{"formula": "Y2Ag2Au", "sg": "I4/mmm", "xc": "PBEsol, quasi-harmonic to first order", "αL (directional mean, 300 K, PBEsol) [ppm/K]": 14.1, "DFT-PBEsol average linear TEC in the range 300–1000 K [ppm/K]": 14.4, "Grüneisen γ (PBEsol, 300 K)": 1.98, "αV BT (300 K, PBEsol) [MPa/K]": 3.83}
{"formula": "Fe-Ni-Sn compound FeNiSn", "sg": "P63/mmc, No. 194", "xc": "DFT-r2SCAN", "mass density [g/cm3]": 9.01, "energy relative to competing phases [meV per atom]": 158, "atomisation energy per atom [eV atom⁻¹]": 4.18, "N(EF) [per eV per atom]": 0.54}
{"formula": "AgGaSeS", "sg": "Pmm2", "xc": "a calculation of effective masses (r2SCAN on HSE06's structure, without spin-orbit coupling)", "effective hole mass mh* along the direction of smallest mass [m₀]": 0.28, "largest principal effective mass of holes [m₀]": 5.16, "splitting between the top two valence bands at the VBM [eV]": 0.29, "smallest vertical gap to the next band up among states near the conduction band edge [eV]": 2.00, "minimum splitting between the top two valence bands near the VBM [eV]": 0.20, "larger of mean me* and mean mh* at the r²SCAN level [m₀]": 0.71}
{"formula": "barium cadmium oxide BaCdO2", "sg": "Pnma, No. 62", "xc": "DFT-r2SCAN", "mass density [g/cm3]": 6.91, "energy relative to competing phases [meV per atom]": -41, "atomisation energy per atom [eV atom⁻¹]": 4.25}
{"formula": "barium nickel germanide BaNi2Ge2", "sg": "I4/mmm, No. 139", "xc": "r2SCAN, from the optical spectrum", "ωp,intra [eV]": 4.60}
{"formula": "thallium copper telluride TlCu2Te2", "sg": "I4/mmm, No. 139", "xc": "r2SCAN, for the best-conducting or the mean polarisation", "ħω_p of the lowest plasmon (most conductive polarisation or polarisation average) [eV]": 1.51}
{"formula": "Ge4TeSe3", "sg": "P3m1, No. 156", "xc": "r2SCAN+D4", "m*_DOS,e [m₀]": 0.77, "smallest vertical gap to the next band up among states near the conduction band edge [eV]": 0.19, "smallest principal value of the conduction-band effective mass tensor [m₀]": 0.24, "largest principal value of the conduction-band effective mass tensor [m₀]": 1.02, "energy separation to the next conduction band at the CBM [eV]": 0.92, "hole DOS mass [m₀]": 1.67}
{"formula": "hafnium zirconium chloride HfZrCl2", "sg": "R3m, No. 160", "xc": "r2SCAN+rVV10", "bandwidth of hyperbolic dispersion [eV]": 0.00, "CIELAB chroma": 8, "L* colour parameter": 64, "CIE a*": 1, "CIELAB yellow-blue coordinate b*": -8, "solar absorption efficiency of a flat surface [%]": 67}
{"formula": "KSnSeCl", "sg": "Pmn21, No. 31", "xc": "evGW0 from r2SCAN", "smallest direct gap from eigenvalue self-consistent GW0 [eV]": 1.86}
{"formula": "tantalum antimonide TaSb2", "sg": "C2/m, No. 12", "xc": "DFT-r2SCAN", "mass density [g/cm3]": 10.33, "energy relative to competing phases [meV per atom]": -55, "atomisation energy per atom [eV atom⁻¹]": 4.53, "N(EF) [per eV per atom]": 0.11}
{"formula": "MoPN", "sg": "P63mc, No. 186", "xc": "DFT-r2SCAN", "atomic volume [Å3/atom]": 12.3}
{"formula": "L12 LuAl3", "xc": "DFT-r2SCAN", "unscreened plasma frequency ωp from the r²SCAN functional [eV]": 6.21, "r2SCAN square-wire resistivity ρ (w = 8 nm, T = 300 K) [micro-ohm cm]": 26.4, "r2SCAN electron-phonon resistivity at 77 K in the Ziman approximation [micro-ohm cm]": 0.75, "temperature coefficient of the phonon-limited resistivity at 300 K in r2SCAN [% per K]": 0.39, "τ_Drude (300 K, r2SCAN) [fs]": 18.2, "ρ_max/ρ_min over crystal directions in r2SCAN": 1}
{"formula": "YNiH3", "sg": "Pm-3m", "xc": "DFT-r2SCAN", "atomic volume [Å3/atom]": 8.6}
{"formula": "KSbF6", "sg": "P312, No. 149", "xc": "DFT-PBEsol", "net magnetization [μB/atom]": 0.00}
{"formula": "CsAuBr2Cl", "sg": "I4/mmm, No. 139", "xc": "DFT-HSE06", "calculated band gap [eV]": 0.76}
{"formula": "I3Cl", "sg": "Pmmn", "xc": "an independent-particle absorption spectrum (r2SCAN+rVV10, shifted to HSE06's gap)", "birefringence value (Δn) at λ = 589 nm": 1.903, "real refractive index (589 nm)": 3.04, "calculated offset of the absorption edge above Eg [eV]": 0.38}
{"formula": "Li2Si4O9", "sg": "P2, No. 3", "xc": "r2SCAN+rVV10", "ΔHf [eV atom⁻¹]": -2.88}
{"formula": "Zr-Ta-In compound Zr2Ta5In", "sg": "P4/mmm, No. 123", "xc": "PBEsol with the coupling to phonons", "Sommerfeld coefficient [mJ/(mol K²)]": 45.31}
{"formula": "CsLaO2", "sg": "P63/mmc", "xc": "DFT-r2SCAN", "Debye-averaged speed of sound [km/s]": 2.46, "longitudinal sound velocity along the fastest direction [km/s]": 5.03, "min. single-crystal sound speed (all directions) [km/s]": 1.64, "acoustic impedance Z (polycrystal) [MRayl]": 25.8, "Cahill's glass limit of the phonon thermal conductivity at 300 K [W/(m K)]": 0.61}
{"formula": "cesium lithium lead sulfide CsLiPbS2", "sg": "I-4m2, No. 119", "xc": "DFT-r2SCAN", "calculated minimum direct band gap [eV]": 1.52}
{"formula": "CsCl-type SnTe", "expt.": "SnTe (Fm-3m): volume = 31.45 Å³/atom (diffraction)", "xc": "DFT-r2SCAN", "atomic volume [Å3/atom]": 29.3}
{"formula": "zinc iridium sulfide ZnIr2S4", "sg": "Fd-3m, No. 227", "xc": "DFT-r2SCAN", "ε∞": 10.58}
{"formula": "HgIn", "sg": "R-3m", "expt.": "volume = 24.12 Å³/atom (diffraction)", "xc": "DFT-PBEsol", "atomic volume [Å3/atom]": 24.6}
{"formula": "cesium mercury oxide Cs2HgO2", "sg": "I4/mmm, No. 139", "xc": "DFT-r2SCAN", "remark": "without LO-TO splitting", "highest optical phonon frequency at Γ [cm^-1]": 611}
{"formula": "scheelite-type CaMoO4", "sg": "I41/a, No. 88", "expt.": "static permittivity = 10.79", "xc": "DFT-r2SCAN", "static k value": 10.9}
{"formula": "PbWO3(TeO3)", "sg": "Cm", "xc": "DFT-r2SCAN", "remark": "without LO-TO splitting", "highest optical phonon frequency at Γ [cm^-1]": 860}
{"formula": "matlockite PbClF", "expt.": "optical gap = 4.59 eV (single crystal, transmission edge)", "xc": "DD-r2SCANH with spin-orbit coupling", "calculated band gap [eV]": 5.03}
{"formula": "NaScTe2", "sg": "I41/amd", "xc": "DFT-r2SCAN", "mass density [g/cm3]": 4.73, "energy relative to competing phases [meV per atom]": 84, "atomisation energy per atom [eV atom⁻¹]": 3.74}
{"formula": "GeB4O7", "sg": "P21212, No. 18", "xc": "DFT-HSE06", "calculated band gap [eV]": 5.15}
{"formula": "InGeSe3", "sg": "R-3", "xc": "r2SCAN+rVV10", "atomic volume [Å3/atom]": 25.5}
{"formula": "Mg-Au compound MgAu2", "sg": "Cmcm, No. 63", "xc": "r2SCAN, from the optical spectrum", "ωp,intra [eV]": 7.08}
{"formula": "Ta3Si2N6", "sg": "P-3m1", "xc": "r2SCAN+rVV10", "bandwidth of hyperbolic dispersion [eV]": 0.00, "CIELAB chroma": 40, "L* colour parameter": 69, "CIE a*": 20, "CIELAB yellow-blue coordinate b*": 35, "solar absorption efficiency of a flat surface [%]": 52}